* zinc gallium aluminum sulfide (Zn$_{3}$GaAlS$_{6}$) (R3m): HISS calculated direct gap E$_{g}$,dir 0.843 eV
* Zn$_{3}$PbSe$_{3}$Te (Pmm2): HSE06 E$_{f}$ -0.63 eV per atom
* AlCu$_{2}$BS$_{4}$ (I$\bar{4}$), +0.8% biaxial strain in the (001) plane: HISS mean atomic volume 16.4 Å³ per atom
* MoTiS$_{3}$Te (P3m1), at 4 GPa: HSEsol max. atomic spin moment m$_{s}$ 0.514 μB
* Ca4ClF7 (Pm): r2SCAN+D3(BJ) calculated E$_{gap}$ 6.63 eV
* half-Heusler PdTiGe: PET-OMat-S (machine-learned potential) mean atomic volume 17.6 Å³ per atom [experiment: PdTiGe (P-62m): volume 15.52 Å³/atom (293 K, diffraction)]
* Sc-Zr-Cu compound Sc$_{2}$ZrCu$_{3}$ (P4/mmm): HSEsol calculated E$_{gap}$ 0.00 eV
* Ti4PtCu (P4/mmm): EAM (force field) arithmetic mean of the Voigt and Reuss shear moduli 31.43 GPa, polycrystalline Young's modulus (Hill) 86.89 GPa, c$_{11}$ 130.3 GPa, c$_{12}$ 112.1 GPa, c$_{13}$ 125.0 GPa, c$_{33}$ 144.8 GPa
* HfSnO4 (Pmn21): HSE06 calculated E$_{gap}$ 2.83 eV
* CuIr3 (Cmmm): PBEsol mean atomic volume 13.6 Å³ per atom
* Au-Al compound Au$_{3}$Al (P4/mmm): r2SCAN E$_{f}$ -0.17 eV per atom
* L10 CuPd: N12 calculated E$_{gap}$ 0.00 eV [experiment: CuPd (Pm-3m): band gap 0 eV (metallic, no gap)]